DFT results

Crystal  Symmetry  Case  Theory  Remark  Result  expt.
orthorhombic Ti2Rh  Cmcm, No. 63  neutral Ti vacancy (next to 4 Rh and 10 Ti), supercell of 36 atoms  r²SCAN  -  density of electronic states g(E) within roughly 0.4 eV on either side of the Fermi level 0.877 states/eV per atom  -
MnAsSe4  -  sheet  HISS  doubtful: this k-mesh is coarse for a metal  vacuum work function 5.62 eV  -
monoclinic CdBiS2Cl  C2/m, No. 12  neutral Bi-on-Cd antisite (next to 6 S), supercell of 30 atoms  r2SCAN+D3(BJ)  -  calculated widest DOS gap near the Fermi level E_F 1.637 eV; calculated occupied-unoccupied gap 0.000 eV  -
monoclinic MnAlTe4  P2/m, No. 10  nanosheet, 2-layer  r2SCAN+rVV10  -  vacuum work function 5.37 eV  -
tetragonal WAgCu  I4mm, No. 107  -  SCAN+rVV10  -  density of electronic states g(E) within roughly 0.2 eV on either side of the Fermi level 0.524 states/eV per atom; ⟨v_F⟩ 5.444 10⁵ m/s  -
HgSe  Pmn21  (100) surface, 7.9 Å film  PBEsol  -  mean nearest-neighbour distance 2.569 angstrom; film thickness measured between the outermost atomic centers 6.824 angstrom; smallest interatomic separation 2.568 angstrom  -
cubic SiC2N4  Pn-3m, No. 224  -  DD-RSH-CAM  -  calculated widest DOS gap near the Fermi level E_F 7.590 eV; calculated occupied-unoccupied gap 7.590 eV  -
tetragonal NbNi  P4/mmm, No. 123  (110) facet, 13.4 Å thick film  LDA  -  density of electronic states g(E) within roughly 0.2 eV on either side of the Fermi level 1.018 states/eV per atom  -
tetragonal Y4SiSe3  I4/mmm, No. 139  neutral Si-on-Se antisite (site 2 of 2), supercell of 32 atoms  PBEsol  -  density of electronic states g(E) within roughly 0.4 eV on either side of the Fermi level 0.292 states/eV per atom  -
cubic TiAuCu2  Fm-3m, No. 225  -  OFR2  -  volume 13.7 Å3/atom  -
Zr2MnCu  P4/mmm  -  PET-OMat-S (machine-learned potential)  -  second-order elastic constant C44 29.26 GPa; Hill-averaged Poisson ratio 0.371; polycrystalline longitudinal elastic wave velocity v_l 4.840 km/s; v_t (polycrystal) 2.192 km/s; elastic Debye temperature θ_D 287.0 K  -
Ge4Si  C2/m  (100) surface, 11.5 Å film, hydrogen-capped  HSE06@PBE  -  calculated electronic band gap 1.57 eV  bulk Ge0.8Si0.2 (diamond, random alloy, Fd-3m): band gap = 0.85 eV (300 K)
orthorhombic CaZnSn  Pnma, No. 62  (001) facet, 7.9 Å thick film  r²SCAN  -  surface energy γ 0.89 J/m2  -
tetragonal RuCo4In2Ga  I4mm, No. 107  -  PBEsol  -  net magnetic moment μ 0.45 Bohr magnetons per atom  -
Lu2Si2O7  P21/m  N substituting for O (site 5 of 5), 1 in 28  r²SCAN  -  substitution energy E_sub 5.44 eV  -
monoclinic Ba4SiGeTe8  Pm, No. 6  -  HSE06  -  Ba2SiTe4–Ba2GeTe4 mixing energy (P21/m endmembers as reference) 0.466 meV atom⁻¹  -
α-Cu2V2O7  -  -  HSE06  not the ground state  net magnetic moment μ 0.18 Bohr magnetons per atom  -
rhombohedral CdInPSe  R3m, No. 160  -  HSE06  -  formation enthalpy -0.53 eV atom⁻¹  -
tetragonal MnFe5Ni6  P4/mmm, No. 123  -  HSE06  -  density of electronic states g(E) within roughly 0.4 eV on either side of the Fermi level 0.429 states/eV per atom; spin polarization near the Fermi level -52.60 %; maximum spin magnetic moment on a single atom 3.760 Bohr magnetons  -
tetragonal La2NbIr4Ge3  P-4m2, No. 115  neutral La vacancy, supercell size: 30 atoms, reference: pure elements  N12  doubtful: it includes the strain energy of another functional's geometry  energy of formation 4.93 eV  -
monoclinic YFe2O4  C2/m, No. 12  neutral O vacancy (next to 1 Fe), supercell of 28 atoms  PBEsol  doubtful: a label or description may not fit the structure that was computed  density of electronic states g(E) within roughly 0.4 eV on either side of the Fermi level 0.527 states/eV per atom; spin polarization near the Fermi level -8.50 %; total spin moment m_s of the cell 0.461 Bohr magnetons; maximum spin magnetic moment on a single atom 3.355 Bohr magnetons  -
orthorhombic HfTa3Si2  Fmm2, No. 42  neutral Si vacancy, supercell size: 36 atoms, reference: pure elements  HSE06  doubtful: it includes the strain energy of another functional's geometry  energy of formation 3.93 eV  -
rhombohedral SrMgPd2  R-3m, No. 166  (11-20) facet, 13.5 Å thick film  BEEF-vdW  -  density of electronic states g(E) within roughly 0.2 eV on either side of the Fermi level 0.457 states/eV per atom  -
tetragonal K2UO4  I4/mmm, No. 139  -  PBEsol  -  lattice parameter a 4.318 angstrom; cell parameter along the c axis 13.17 angstrom  a = 4.31, c = 13.09 Å (tetragonal, powder X-ray diffraction)